Simulation summary

HISS predicts that Ba₃Sr₃S₂Se₄ (C2) has a computed E_g of 3.27 eV. DD-r2SCANH predicts that CdMg2SeTe2 (C222) has a computed smallest valence-to-conduction band gap at the same k-point of 2.059 eV. PET-OMat-S (machine-learned potential) predicts that Rb₂NaLiZn₂Se₄ (C222) has a V/N of 26.7 Å3/atom. DFT-HSE06 gives BaCaBiBr (R-3m) a computed E_g of 2.45 eV. rev-vdW-DF2 predicts that Li2HgSiS2Se2 (C2) (remark: doubtful) has a hole effective mass m_h* harmonically averaged over directions of 1.330 m_0. DFT-r2SCAN predicts that KNa2CaH5 (Immm) has a mass density of 1.401 g/cc, a ⟨d_NN⟩ of 2.306 Å, a unit cell dimension a of 4.245 Å, a cell parameter along the b axis of 6.188 Å, a unit-cell parameter c of 11.75 Å and a mean distance between the calcium site and the 6 closest atoms of 2.197 Å. DFT-r2SCAN gives Cu₃AgIn (Cm) (remark: without LO-TO splitting) a maximum zone-center phonon frequency (no LO-TO splitting) of 196 1/cm. DFT-PBEsol predicts that SrCaZn2Cl8 (I-4) has a Hill-averaged shear modulus G_H of 14.97 GPa, a VRH-averaged elastic modulus E of 39.85 GPa, a highest Γ-point phonon frequency of the simulation cell of 289.2 1/cm, an energy of mixing ΔE_mix (reference states: SrZnCl₄ and CaZnCl₄, both in space group I41/a) of 2.724 meV per atom, a Voigt-Reuss-Hill Poisson ratio ν_VRH of 0.331 and a longitudinal sound velocity v_l (polycrystalline) of 4.324 km s⁻¹. As measured, KBiSe2 (R-3m) at ambient pressure has a band gap of 1.09 eV (powder, diffuse reflectance). GW (G0W0@r2SCAN) gives KBiSe₂ (R3m) (at 3 GPa) a computed E_g of 1.88 eV. DFT-PBEsol gives Al3GaS6 (P1) an ε(0) of 9.4. DFT (LDA) gives CaNbO₃ (R3c) a mean density of states in a window of roughly ±0.2 eV centred on E_F of 0.325 states/eV per atom. DFT-r2SCAN predicts that BaAu₂Al₃ (P6/mmm) has a phonon-limited basal-plane resistivity at 300 K of 20.44 μΩ cm, a ρ_c (phonon-limited, 300 K) of 11.19 μΩ cm, a λ of 0.499 and an electronic mean free path at T = 300 K of 9.676 nm. DFT-PBEsol gives RuPtZnAl (F4̄3m) a mean density of states in a window of roughly ±0.2 eV centred on E_F of 0.296 states/eV per atom, an average band velocity magnitude at E_F of 7.724 10⁵ m/s, a Hill-averaged shear modulus G_H of 104.8 GPa, a VRH-averaged elastic modulus E of 270.6 GPa, an elastic modulus C11 of 327.6 GPa and an elastic modulus C12 of 159.9 GPa. optB88-vdW gives ScAuSe₂ (R3m) a hole effective mass m_h* harmonically averaged over directions of 0.262 m_0. PET-OMAD-S (machine-learned potential) gives ZrMoGe₂Si₂ (C2/m) a softest optical mode frequency at q = 0 (negative if unstable) of 149.8 1/cm. SCAN0 gives zircon-type YAsO4 (I41/amd) a computed E_g of 7.06 eV. optB88-vdW gives HfMoC (Fmmm) a V/N of 13.1 Å3/atom. DFT-PBEsol gives Ti6Nb4CoPd (I4/mmm) (+1.5% biaxial strain in the (110) plane) (remark: doubtful) an elastic strain energy of 2.311 meV per atom. CHGNet 0.3.0 (machine-learned potential) gives SnSi₃Ge₄ (P3m1) (at 0.5 GPa) a softest optical mode frequency at q = 0 (negative if unstable) of 32.71 1/cm. DFT-r2SCAN predicts that double perovskite Ba₂CdWO₆ has a softest optical mode frequency at q = 0 (negative if unstable) of -73.31 1/cm, an orientationally averaged electronic relative permittivity ε_r,∞ of 4.435, a n_∞ (orientational average) of 2.106 and a birefringence Δn (n_e − n_o) of 0.000. r2SCAN+D4 predicts that In₂Al₂PSbAs₂ (Pm) has a formation energy from the elements of -0.40 eV/atom. DFT (LDA) gives SrZnAsI (R3̄m) (remark: doubtful: it includes the strain energy of another functional's geometry) a formation energy from the elements of -1.15 eV/atom. MACE-MPA-0 (machine-learned potential) predicts that InCu₃O₂ (R3̄m) has an elastic modulus C11 of 59.51 GPa, an elastic modulus C12 of 50.21 GPa, an elastic modulus C13 of 29.79 GPa, an elastic modulus C33 of 43.34 GPa and an elastic modulus C44 of -4.94 GPa. PET-MAD-S 1.6 (machine-learned potential) predicts that CdHgSe₂ (R3m) has a softest optical mode frequency at q = 0 (negative if unstable) of 18.82 1/cm.